Calculated properties

We ran HSE06 on Gd3GaO6 [Cm] and found that its highest zone-centre vibration of the computed cell is 713.5 cm⁻¹ and its largest spin moment on one atom is 6.915 μB. We ran HSE12 on δ-SnAu (+1% uniaxial strain along [0001]) and found that its lowest optical phonon at the zone centre (negative if imaginary) is 53.34 cm⁻¹. We ran HSE06 on Cs2Sr2PBi [P4mm] and found that its calculated band gap is 1.5 eV. We ran r2SCAN on BiTeF [P6₃mc, #186] and found that its hole mass (harmonic mean over directions) is 0.530 m_e. We ran WC on Mo₂WC₃ [Amm2, #38] and found that its density of states within about 0.2 eV of the Fermi level is 0.193 states/eV per atom. When MgCu₂O₄ [I4₁/amd, #141] is calculated with HSE06, the calculated band gap is 2.5 eV. When Al₃Co₄Si [P4/mmm, #123] is calculated with PBEsol, the density of states within about 0.2 eV of the Fermi level is 0.506 states/eV per atom, the spin polarisation near the Fermi level is 21.67 %, the shear modulus (Hill average) is 107.7 GPa, the Young's modulus (Hill average) is 274.1 GPa, the elastic constant C11 is 309.5 GPa and the elastic constant C12 is 147.5 GPa. When BeRb₂O₂ [Ibam, #72] is calculated with AM05, the electron effective mass is 0.44 m_e. When NaRhS2 [R-3m] is calculated with r2SCAN, the density is 4.492 g/cm³, the mean distance to the nearest neighbour is 2.509 Å, the lattice constant a is 3.609 Å, the lattice constant c is 18.69 Å and the mean distance from the Na site to its 6 nearest neighbours is 2.833 Å. When Zn₃Co₆Si₂Ge [Cmmm, #65] (+2% biaxial strain in the (001) plane, other dimensions held) is calculated with r2SCAN, the lowest optical phonon at the zone centre (negative if imaginary) is 119.1 cm⁻¹. When Sr4H5F3 [P-43m] is calculated with r2SCAN, the volume is 16 Å³/atom. When In₅P₄Sb [I4̄, #82] is calculated with PBEsol (remark: without LO-TO splitting), the highest zone-center phonon is 329 cm-1. When MoTiN [P4/mmm, #123] is calculated with PET-OMat-S (machine-learned potential) (remark: without LO-TO splitting), the highest zone-center phonon is 580 cm-1. We ran r2SCAN on PdMoGeSi [Pmn2₁, #31] and found that its formation energy is -0.2 eV/atom. We ran r2SCAN on SnCuRuMg [F4̄3m, #216] (remark: without LO-TO splitting) and found that its highest zone-center phonon is 276 cm-1. We ran r2SCAN+D3(BJ) on AsTe2 [C2/m] (remark: without LO-TO splitting) and found that its highest zone-center phonon is 220 cm-1. When SrSnO3 [Cmcm] (+0.8% uniaxial strain along [100]) is calculated with PBEsol (remark: without LO-TO splitting), the highest zone-center phonon is 653 cm-1. When ScCaLiF₆ [P6̄, #174] is calculated with PBEsol, the elastic constant C33 is 160.3 GPa, the elastic constant C44 is 53.88 GPa, the Poisson's ratio (Hill average) is 0.304, the longitudinal speed of sound in a polycrystal is 6.486 km/s, the transverse speed of sound in a polycrystal is 3.439 km/s and the elastic Debye temperature is 521.0 K. When CdGeP₂ chalcopyrite (-3% biaxial strain in the (110) plane, other dimensions held) is calculated with r2SCAN, the calculated smallest direct gap is 1.341 eV. As measured, unstrained CdGeP2 (I-42d) has a band gap of 1.8 eV. We ran PBEsol on AgNaF₆ [R3̄m, #166] (at 1.5 GPa) and found that its lowest optical phonon at the zone centre (negative if imaginary) is -64.35 cm⁻¹. We ran evGW0@r2SCAN on GaCl₂I [C2/m, #12] and found that its calculated smallest direct gap is 6.110 eV. When ZnSiSe₃ [R3̄, #148] is calculated with LDA (remark: doubtful: it relaxed to a cell whose proportions differ from the given one's by over 8%), the calculated band gap is 0.7 eV. When PbHf₃O₈ [P4̄3m, #215] is calculated with HSE06+BSE, the refractive index at 589 nm with excitons is 2.389. We ran LDA on HgNa₂SiTe₄ [I4̄2m, #121] (remark: doubtful: the gap is so narrow that the bands may be inverted) and found that its electron effective mass is 0.12 m_e.